[PBEsol] C2 Pt1 Rb2 (space group P-3m1, no. 164) (remark: without LO-TO splitting): maximum zone-center phonon frequency (no LO-TO splitting) = 1805 cm⁻¹ [experiment: highest zone-centre phonon 1833 cm⁻¹ (powder, Raman)]
[PBEsol] Fe3 Ru1 Si4 (space group R3, no. 146), -1% biaxial strain in the (0001) plane (remark: without LO-TO splitting): maximum zone-center phonon frequency (no LO-TO splitting) = 479 cm⁻¹